compound  space group  case  theory  remark  result  experiment
orthorhombic GaIn2N3  No. 36  (100) face, 5.2 Å film  PBE0@PBE  -  computed smallest direct gap 1.800 eV  -
orthorhombic Al3GaTi4  No. 65  neutral aluminum vacancy (V_Al) (next to 3 Al, 1 Ga and 8 Ti), 32-atom cell, from the pure elements  PET-OMat-S (machine-learned potential)  -  defect formation enthalpy ΔHf 2.5 eV  -
SnGe2SeTe2  P3m1  (11-20) surface, 4.2 Å film  DFT (PBE)  doubtful: it includes the strain energy of another functional's geometry  surface energy per unit area 0.2 J/m2  -
rhombohedral NiPd  No. 166  (11-20) face, 8.1 Å film  DFT (PBEsol)  -  WF 4.8 eV  -
orthorhombic Ta2O5  No. 65  (010) face, 19.5 Å film  DFT-LDA  doubtful: it includes the strain energy of another functional's geometry  surface energy per unit area 0.9 J/m2  -
CoFe  P-6m2  (11-20) surface, 6.1 Å film  DFT-LDA  doubtful  mean density of states in a window of roughly ±0.2 eV centred on EF 2.580 states/eV per atom  -
rhombohedral GaBP2  No. 160  neutral gallium vacancy (V_Ga), 28-atom cell, from the pure elements  SevenNet-l3i5+D3(BJ) (machine-learned potential)  -  defect formation enthalpy ΔHf 0.1 eV  -
Th2SiGeO8  I-4m2  -  MACE-MPA-0 (machine-learned potential)  -  speed of sound (shear waves, polycrystal) 2.932 km s⁻¹; Debye temperature from elastic wave velocities 404.1 K  -
tetragonal AlCuAg2  No. 119  (100) face, 7.7 Å film  DFT (PBE)  -  mean density of states in a window of roughly ±0.2 eV centred on EF 0.407 states/eV per atom  -
cuprostibite (Cu2Sb)  -  substitutional palladium impurity at the copper site (Pd_Cu) (12-fold site), 1 in 16  PET-OMat-S (machine-learned potential)  -  substitution energy -0.8 eV  -
chalcopyrite CdGeAs2  I-42d  -  HSE06 hybrid DFT  -  computed bandgap 0.5 eV  band gap = 0.56 eV (295 K, infrared transmission)
α-cristobalite SiO2  P41212  (001) surface, 8.6 Å film  HSE06@PBE  -  computed smallest direct gap 5.662 eV  bulk SiO2 (P42/mnm): optical gap = 8.75 eV (single crystal, 290 K, optical absorption threshold)
rhombohedral SnCdSeTe  No. 160  (11-20) face, 4.3 Å film  DFT (PBEsol)  -  average nearest-neighbor distance 2.660 Å; film thickness (nucleus to nucleus) 2.755 Å; minimum nearest-neighbour distance 2.592 Å  -
monoclinic Sn2SSe3  No. 6  nanosheet, 1 layer  PBE+D3(BJ)  -  hole effective mass mh* harmonically averaged over directions 0.399 m0  -
hexagonal TaSi2  -  (0001) face, 11.0 Å film  DFT (PBE)  -  average nearest-neighbor distance 2.594 Å; film thickness (nucleus to nucleus) 8.995 Å; minimum nearest-neighbour distance 2.540 Å  -
PbRuO4  P-421m  (100) surface, 7.1 Å film  DFT (PBE)  -  computed bandgap 0.0 eV  -